First-principles data

| crystal | space group | functional | phonon-limited resistivity at 300 K [μΩ cm] | observed |
|---|---|---|---|---|
| Zr3Ga5 | Cmcm, orthorhombic | DFT-r2SCAN | 40.0 | - |
| 1T-cobalt ditelluride | - | DFT-r2SCAN | 27.0 | - |
| Sc3Si5 | Fdd2 | DFT-r2SCAN | 38.0 | - |
| CsCl-type TiRu | - | DFT-r2SCAN | 5.2 | - |
| BaPdAs | P-6m2 | DFT-r2SCAN | 31.0 | - |
| β-LiSn | I41/amd | PBEsol+SOC | 23.0 | LiSn (P2/m): resistivity = 30.1 μΩ cm (323 K, electrical conductivity) |
| Y6Mg23Ga | Fm-3m, cubic | DFT-r2SCAN | 50.0 | - |
| TaSiAs | P4/nmm | PBEsol+SOC | 54.0 | TaSiAs (P4/nmm): resistivity = 398 μΩ cm (nanostructure, 725 nm, 300 K, four-terminal resistance) |
| Ti3Mo3Ge2Si | P-62m, hexagonal | DFT-r2SCAN | 110.0 | - |
| Rb2Hg7 | P-3m1, trigonal | PBEsol+SOC | 52.0 | - |
| W7Mo | Im-3m | DFT-r2SCAN | 5.3 | - |
| LaRh2B2C | I4/mmm, tetragonal | DFT-r2SCAN | 16.0 | - |
| TiPt8 | I4/mmm, tetragonal | PBEsol+SOC | 17.0 | - |
| Hf3In | Pm-3m, cubic | PBEsol+SOC | 31.0 | - |
| SrNiGe2 | Cmcm, orthorhombic | DFT-r2SCAN | 27.0 | - |
| La2Ni2In | P4/mbm, tetragonal | DFT-r2SCAN | 67.0 | resistivity = 63 μΩ cm (tetragonal Mo2FeB2 type, single crystal, along c, 300 K, electrical transport) |